DFT results

At the MACE-MPA-0 (machine-learned potential) level, C6 Ca1 Mg1 N6 O6 Sr1 (No. 146) shows a volume of 10.7 Å³ per atom. According to r2SCAN meta-GGA, Cu2Ta3 intermetallic (No. 164) has a volume of 16.6 Å³ per atom. At the r2SCAN meta-GGA level, Pb2Zn2SeSTe2 (Pm) shows a volume of 28.9 Å³ per atom. At the HSE06 hybrid DFT level, C3 Ge1 Si3 Sn1 (No. 6) shows a volume of 13.9 Å³ per atom. According to PET-OMat-S (machine-learned potential), zirconium vanadium phosphide (Zr3VP4) (No. 156) has a volume of 17.5 Å³ per atom. At the PET-OMat-S+D3(BJ) (machine-learned potential) level, indium aluminum antimonide (InAl4Sb5) (No. 8) shows a volume of 30.2 Å³ per atom. At the PBEsol+D3 level, Ba3 S1 Se2 (No. 71) shows a volume of 33.5 Å³ per atom. At the r2SCAN+D3(BJ) level, O11 Sc2 Si4 (No. 2) shows a volume of 14.3 Å³ per atom. According to AM05, magnesium gold gallium selenide (Mg2AuGaSe4) (No. 121) has a volume of 25.9 Å³ per atom. At the GGA-PBEsol level, Ti3Zn2Ga intermetallic (No. 123) (under biaxial strain of +0.75% in the (001) plane) shows a volume of 15.0 Å³ per atom. According to r2SCAN+rVV10, Ga1 Sb3 Se4 Te2 (No. 160) (under biaxial strain of -0.8% in the (0001) plane) has a volume of 27.2 Å³ per atom. According to r2SCAN+D3(BJ), tantalum sulfide (TaS2) (No. 166) (uniaxial strain ε = -0.8% along [1-100]) has a volume of 19.6 Å³ per atom. In the lab, unstrained TaS2 (Fmm2) shows a volume of 35.06 Å³/atom (diffraction).